InAlMgO₄ (space group #160) (+4.5% shear strain between [11-20] and [0001]) was studied in HSE06+D4, where its calculated electronic band gap equals 4.0 eV.
Within HSE06@PBE, CdZn₂Te₃ (space group #20) (+0.75% biaxial strain in the (100) plane) is found to have a calculated electronic band gap of 1.7 eV.
ScTaC₂ (space group #194) (+1% biaxial strain in the (11-20) plane, other dimensions held) was studied in DFT (PBE), where its calculated electronic band gap equals 0.0 eV.
Within hybrid DFT (HSE06), a 2D sheet of La₂TeI₂ is found to have a calculated electronic band gap of 0.0 eV.
ordered CGe₂.₅Si₂.₅ (space group #156) was studied in hybrid DFT (HSE06) (remark: doubtful: the step to a band edge, which was taken from another method's bands, may not hold here), where its calculated electronic band gap equals 0.0 eV.
Within DFT (LDA), a 2D sheet of CrGeTe₃ (on the lattice of CrSiTe3) is found to have a calculated electronic band gap of 0.2 eV.
Within LDA (VWN), Nb₂VRe (space group #10) (+2% uniaxial strain along [010]) is found to have a calculated electronic band gap of 0.0 eV.
Within HSE06@PBE, zinc-blende AlAs (space group #216) (-1.5% uniaxial strain along [111]) is found to have a calculated electronic band gap of 2.0 eV. When unstrained AlAs (F-43m) is measured, the band gap is 2.15 eV (300 K).
Within r2SCAN+D3(BJ), AgSbCl₄ (space group #12) (+3% biaxial strain in the (100) plane) is found to have a calculated electronic band gap of 1.8 eV.
Within DFT (PBEsol), Ga₃AsSb₂ (space group #44) (-0.5% uniaxial strain along [010]) is found to have a calculated electronic band gap of 0.0 eV.
Within HSEsol, a 2D sheet of BiSBr (+1.5% biaxial strain in its plane) is found to have a calculated electronic band gap of 2.1 eV.
rhombohedral LaGaO₃ (space group #167) (+1.5% uniaxial strain along [0001], other dimensions held) was studied in r2SCAN+D4, where its calculated electronic band gap equals 4.4 eV. In the lab, unstrained LaGaO3 (Pnma) shows a band gap of 4.4 eV.
TiSiO₄ (space group #65) was studied in HSEsol, where its calculated electronic band gap equals 2.5 eV.
Within DFT (LDA), Al2NP (space group P3m1) (at 1.5 GPa) is found to have a calculated electronic band gap of 0.0 eV.
ordered GaP₀.₂As₀.₈ (space group #82) was studied in HSE06@PBE, where its calculated electronic band gap equals 1.8 eV. When GaP0.2As0.8 (alloy, F-43m) is measured, the band gap is 1.62 eV (300 K).
Within DFT (PBE), ordered Sn₀.₁₂₅Si₀.₃₇₅Ge₀.₅ (space group #6) is found to have a calculated electronic band gap of 0.0 eV.